Calculated properties

| compound | space group | functional | volume per atom [Å3/atom] | experimental value |
|---|---|---|---|---|
| LaRhZn2 | Cmcm | DFT (PBE) | 19.9 | - |
| CaZnGa | P63/mmc | r2SCAN meta-GGA | 21.2 | - |
| trigonal Sr3I2Cl4 | P-3m1, no. 164 | r2SCAN+rVV10 | 33.9 | - |
| rhombohedral K2SrCr2O8 | R-3m, no. 166 | r2SCAN+rVV10 | 14.5 | - |
| tetragonal GdZnI5 | P4/n, no. 85 | r2SCAN+rVV10 | 39.1 | - |
| tetragonal InAs | I-42d, no. 122 | DFT (PBE) | 24.6 | InAs (F-43m): volume 27.79 Å³/atom (diffraction) |
| triclinic Mg3Rh | P-1, no. 2 | r2SCAN meta-GGA | 17.9 | Mg3Rh (P63cm): volume 18.62 Å³/atom (diffraction) |
| rhombohedral KPt3PbS2 | R-3m, no. 166 | DFT (PBEsol) | 21.6 | - |
| tetragonal ordered LiIn0.5Ga0.5Te2 | I-4, no. 82 | r2SCAN meta-GGA | 31.7 | - |
| trigonal BiPoF | P3m1, no. 156 | r2SCAN+rVV10 | 25.9 | - |
| beta-GaSe | P63/mmc, no. 194 | r2SCAN+rVV10 | 24.6 | volume 24.24 Å³/atom (diffraction) |
| Ta3CN | P63mc | r2SCAN+rVV10 | 12.4 | - |
| cubic LiCaBi | F-43m, no. 216 | r2SCAN meta-GGA | 31.4 | - |
| tetragonal RbFeSe2 | I-4m2, no. 119 | r2SCAN meta-GGA | 27.3 | - |
| WOCl2 | P42/mcm | r2SCAN+U+rVV10 | 20.3 | - |
| monoclinic KVTcO5 | C2/c, no. 15 | r2SCAN meta-GGA | 13.7 | - |